B3LYP run on cubic Ca3Cr2Si3O12 [Ia-3d] finished: K0 = 153 GPa; vs measured: bulk modulus 164.2 GPa (polycrystal, 300 K, X-ray compression)
r²SCAN+rVV10 run on cubic magnesium stannide finished: K0 = 47 GPa; vs measured: bulk modulus 41.3 GPa (single crystal, from measured single-crystal elastic constants)